Experimentally, FeF2 (P42/mnm) has a volume of 12.16 Å³/atom (diffraction). Calculations on rutile FeF2 in P42/mnm with PBE (remark: doubtful: it relaxed to a cell whose proportions differ from the given one's by over 8%) yield a volume of 13 Å³ per atom.